Simulation summary

crystal; space group; system; functional; remark; theoretical minimum vertical band gap [eV]; experiment
CdMgSe5Zn3(100) slab; Imm2; 4.1 Å film; r2SCAN meta-GGA; -; 2.629; -
wurtzite AlAs(10-10) slab; P63mc; 13.9 Å film; HSE06 hybrid DFT; -; 2.383; bulk AlAs (cubic, F-43m): smallest direct gap 2.95 eV
GaN2Sc(11-20) slab; P3m1; 6.8 Å film; DFT (PBE); -; 1.970; -
BiSbSeTe2; P2/m; 2D slab, 1 layer; HSE06 hybrid DFT; -; 1.414; -
CoMnSb2V2(11-20) slab; R3m; 8.3 Å film; HSE06 hybrid DFT; doubtful; 0.617; -
CaMg2I6; C2/m; -; HSE03; -; 4.281; -
SeZn; -; (110) thin film, about 8 Å thick; DFT (PBEsol); -; 1.905; -
Mo3Se5Te; Cm; sheet, 1 layer; HSE06@PBE; -; 1.869; -
In2SSe; P21/m; 2D slab, 2 layers; PBE+D3(BJ); -; 1.710; -
Sb2Se3; Pnma; 2D slab, 3 layers; r²SCAN+D3(BJ); -; 1.076; bulk Sb2Se3 (Pnma): smallest direct gap 1.22 eV
MgO2Zn; P4/mmm; -; PBE+D3; -; 2.927; MgO2Zn (alloy, P63mc): band gap 4.5 eV (film)
hexagonal TeZn(11-20) slab; P63mc; 4.3 Å film; DFT-LDA; -; 2.963; TeZn (P63mc): optical gap 3.13 eV (nanostructure, 1.5 nm, (11-20) face, UV-Vis absorption)